Calculated properties

Compound & Symmetry & System & Method & Result & expt. \\
\hline
FeB-type SiTi(100) slab & - & slab thickness = 16.3 Å & GGA-PBE & workfunction 2.94 eV & - \\
O$_6$ReTc & P4/mmm & neutral $\mathrm{V_{Tc}}$ center, 32-site supercell, all Δμ = 0 relative to the elemental phases & GGA-PBE & E$_f$ 9.63 eV & - \\
alpha-CTa$_2$ & P-3m1 & neutral $\mathrm{V_{C}}$ center, 27 atoms per supercell & r²SCAN & density of states within about 0.4 eV of the Fermi energy 0.357 states/eV per atom & - \\
Hf$_4$IrSi$_8$Zr$_3$ & Pm & - & GGA-PBEsol & density of states within about 0.4 eV of the Fermi energy 0.403 states/eV per atom & - \\
ordered Mg$_{0.5}$Zn$_{0.5}$O & R-3m & neutral $\mathrm{F_{i}}$ center, 28 atoms per supercell & HSE06@PBE & calculated largest gap near E$_F$ 3.111 eV; calculated energy gap between occupied and unoccupied states 3.111 eV; net spin magnetization integrated over the cell 1 μB; maximum site-projected spin moment 0.306 μB & Mg0.5Zn0.5O (alloy): band gap = 4.5 eV (film, metastable solid solution) \\
B20 CoGe & P213 & (001) surface, 9.3 Å film & PBE+rVV10L & workfunction 4.55 eV & - \\
modderite (AsCo) & - & (010) surface, slab thickness = 3.5 Å & r²SCAN+rVV10 & calculated electronic band gap 0.00 eV & bulk AsCo (Pnma): band gap = 0 eV (metallic, no gap) \\
GeTiO4 & F-43m & neutral Ti vacancy, 24-atom cell, from the pure elements & GGA-PBEsol & E$_f$ 16.91 eV & - \\
Ge$_2$PbSn(100) slab & Pmn2$_1$ & slab thickness = 6.6 Å & rev-vdW-DF2 & workfunction 4.81 eV & - \\
RuIrO4 & P-421m & - & r²SCAN & unit-cell parameter a 4.492 Å; c-axis lattice parameter 6.296 Å & - \\
GaAlAsBi & R3m & (11-20) surface, 8.4 Å film & PET-OMat-S (machine-learned potential) & surface energy σ 0.34 J/m2 & - \\
HLi$_4$N(110) slab & I4$_1$/a & slab thickness = 3.4 Å & HSE06@PBE & calculated electronic band gap 2.28 eV & - \\
Sc2O3 & R-3c & (0001) surface, 7.2 Å film & GGA-PBE & IP 8.26 eV & - \\
BiS$_3$Sb & R3m & two-dimensional crystal, 1L & LDA & formation energy per atom -0.35 eV atom⁻¹ & - \\
D022 Ga$_3$Ta & - & - & LDA & average volume per atom 15.1 A^3/atom & volume = 16.05 Å³/atom (diffraction) \\
ordered W$_{0.25}$Mo$_{0.75}$Se$_2$ & Pmm2 & neutral $\mathrm{V_{Se}}$ center (site 1 of 4), 24 atoms per supercell & HSE & calculated largest gap near E$_F$ 0.632 eV; calculated energy gap between occupied and unoccupied states 0.632 eV & - \\